Calculated properties

PW91 predicts that CdO$_{2}$Zn in #26 (+1% uniaxial strain parallel to [100]) has a calculated smallest direct gap of 0.192 eV.
WC+SOC gives TaP in P-6m2 (on the lattice of MoP) a density of states within about 0.2 eV of the Fermi level of 0.164 states/eV per atom and a mean Fermi velocity of 3.875 10⁵ m/s.
DFT-PBE predicts that HfO$_{8}$Si$_{2}$Sr$_{2}$ in #100 has a mean electron mass of 0.47 m_e.
DFT-r2SCAN predicts that GaO$_{3}$Sc in #185 has an elastic constant C44 of 119.2 GPa, a Poisson's ratio (Hill average) of 0.298, a longitudinal speed of sound in a polycrystal of 8.030 km/s, a transverse speed of sound in a polycrystal of 4.306 km/s and an elastic Debye temperature of 646.4 K.
LDA (VWN) gives B$_{4}$CoFeNi$_{2}$ in #25 (Pmm2 ordered phase, 60% dissimilar pairs) a net moment of 0.13 μB/atom.
SevenNet-l3i5+D3(BJ) (machine-learned potential) predicts that HgMgTe$_{3}$Zn in #44 ((001)-plane biaxial strain: -2%) has an energy relative to the unstrained cell of 2.926 meV/atom and a mean in-plane stress, positive in tension of -0.742 GPa.
rev-vdW-DF2 predicts that S$_{2}$SnZn in #6 ((010)-plane biaxial strain: -4.5%) (remark: doubtful) has a lattice constant a of 4.147 Å.
EAM (force field) predicts that AgCu in #123 (-3% uniaxial strain parallel to [001]) has a volume of 14.5 Å³/atom.
DFT-PBEsol gives Cu$_{2}$NNi$_{2}$ in #123 (+0.8% uniaxial strain parallel to [110]) a mean transverse strain of -0.285 %.
vdW-DF-cx gives SrZrO2Br2 in P4mm (remark: doubtful: it includes the strain energy of another functional's geometry) an energy of formation of -3.04 eV/atom.
DFT-PBE predicts that hexagonal GaN has a volume of 11.8 Å³/atom. In the lab, GaN (P63mc) shows a volume of 11.52 Å³/atom (diffraction).
SevenNet-l3i5 (machine-learned potential) predicts that Mo2Ag2Cu in I4mm has an elastic constant C44 of 85.69 GPa.
DFT (LDA) gives tetragonal MgO$_{6}$Sr$_{2}$W a mean electron mass of 1.11 m_e.
MACE-MPA-0 (machine-learned potential) predicts that CsCl-type YZn has a shear modulus (Hill average) of 31.19 GPa, a Young's modulus (Hill average) of 79.11 GPa, an elastic constant C11 of 83.08 GPa, an elastic constant C12 of 43.72 GPa, an elastic constant C44 of 42.48 GPa and a Poisson's ratio (Hill average) of 0.268. In the lab, it shows a C11 of 99.7 GPa (single crystal, single-crystal measurement), a C12 of 46.5 GPa (single crystal, single-crystal measurement) and a C44 of 47.3 GPa (single crystal, single-crystal measurement).
DFT-PBE gives NiO in P42/mnm a calculated band gap of 0.00 eV. In experiments on NiO (rocksalt (cubic), Fm-3m), the band gap is 4.3 eV.
HSE06@PBE gives a sheet of Ga6Se5S a calculated band gap of 2.64 eV.
DFT (LDA) gives BiFe2AlO6 in R3 a net moment of 0.00 μB/atom.
SCAN gives Ta3VSe10 in Amm2 (at 0.5 GPa) a calculated smallest direct gap of 0.423 eV.
DFT-PBE predicts that AuPb$_{2}$ in #140 has a density of states within about 0.2 eV of the Fermi level of 0.399 states/eV per atom.
HSE06@PBE gives Mg2SSe in P3m1 (at 4 GPa) a calculated band gap of 4.01 eV.
WC gives MgZnO2 in P-3m1 (+2.4% uniaxial strain along [11-20]) a hole mass (harmonic mean over directions) of 1.227 m_e.
DFT-PBE predicts that YPb2TaO6 in Amm2 (+4.5% uniaxial strain along [010]) has a lowest optical phonon at the zone centre (negative if imaginary) of 38.47 cm⁻¹.
DFT-PBEsol gives CuSbOSe in R3m a lattice constant a of 3.944 Å, a lattice constant c of 16.10 Å, a density of 6.439 g/cm³, a mean distance to the nearest neighbour of 2.253 Å, a shortest distance from Sb to its first shell of neighbours of 2.277 Å and a longest distance from Sb to its first shell of neighbours of 2.277 Å.
DFT-PBEsol gives IrMn in #123 ((001)-plane biaxial strain: -2.4%) a volume of 12.3 Å³/atom. Measurements on unstrained IrMn (P4/mmm) find a volume of 13.53 Å³/atom (diffraction).
PET-MAD-S 1.6 (machine-learned potential) gives Hf$_{2}$N$_{5}$Zr$_{3}$ in #166 a lowest optical phonon at the zone centre (negative if imaginary) of 86.63 cm⁻¹.
DFT-PBE gives rhombohedral AuCoMg4Li2 in R-3m, no. 166 (+2.4% uniaxial strain along [0001], other dimensions held) a density of states within about 0.2 eV of the Fermi level of 0.536 states/eV per atom.
SevenNet-0 (machine-learned potential) gives Cr$_{2}$MoN$_{3}$ in #164 an elastic constant C44 of 68.96 GPa, a Poisson's ratio (Hill average) of 0.449, a longitudinal speed of sound in a polycrystal of 6.973 km/s, a transverse speed of sound in a polycrystal of 2.125 km/s and an elastic Debye temperature of 345.0 K.
HSE06@PBE gives cubic double perovskite Ba$_{2}$NbO$_{6}$Y a calculated band gap of 4.82 eV. In experiments on it, the band gap is 3.8 eV (powder, diffuse reflectance).
RPBE gives CsCl-type CoTi (remark: doubtful) a density of states within about 0.2 eV of the Fermi level of 0.832 states/eV per atom and a spin polarisation near the Fermi level of 55.57 %.
WC gives HfPSbTi in #187 (P3m1 ordered phase, 5% dissimilar pairs) (remark: doubtful: it includes the strain energy of another functional's geometry) an energy of formation of -1.01 eV/atom.
SevenNet-l3i5 (machine-learned potential) predicts that NaLiSe2 in P63/mmc has an elastic constant C44 of 3.79 GPa, a Poisson's ratio (Hill average) of 0.406, a longitudinal speed of sound in a polycrystal of 2.857 km/s, a transverse speed of sound in a polycrystal of 1.136 km/s and an elastic Debye temperature of 135.0 K.
r²SCAN+rVV10 predicts that CCrNTi in #8 ((001)-plane biaxial strain: +1.5%) has a density of states within about 0.4 eV of the Fermi level of 0.146 states/eV per atom and a largest spin moment on one atom of 2.343 μB.